crystal  symmetry  case  functional  theoretical Eg (direct) [eV]  measured
KBaI3  P4/mbm  -  HSE06@PBE  4.168  -
SrAl2SnO6  R32  -  HSE06@PBE  2.215  -
YAlN2  C2/m  -  HSEsol  1.509  -
h-BN  P63/mmc  at 2 GPa  GW (G0W0@PBE)  4.610  BN (hexagonal (h-BN), P63/mmc): smallest direct gap 6.45 eV (film, doped, 300 K, photocurrent excitation spectroscopy)
ordered Cd0.5Zn0.5Se  P3m1  +0.5% [0001] uniaxial strain  PBE0@PBE  2.306  unstrained Cd0.5Zn0.5Se (alloy, F-43m): band gap 2.1 eV (experimental value quoted from Adachi's 2009 compilation)
ordered W0.5Mo0.5Te2  P-6m2  -  HSE06@PBE  1.426  -
ordered CdS0.875Se0.125  P3m1  -  HSE06@PBE  1.630  -
ordered Na0.5Li0.5BaAs  P-62m  ε_biax = +1.5% in the (10-10) plane  HSE06@PBE  1.440  -
ordered Ge0.75Si0.25  P-3m1  -  PBE0  1.470  -
matlockite (PbFCl)  P4/nmm  ε_biax = +3% in the (001) plane  HSE06@PBE  4.510  unstrained PbFCl (P4/nmm): band gap 5.2 eV (single crystal, reflection spectroscopy)
BaPO3  P21/c  -  HSE06@PBE  6.634  -
NaBiO3  R3c  fixed NaNbO3 cell  B3LYP  2.695  -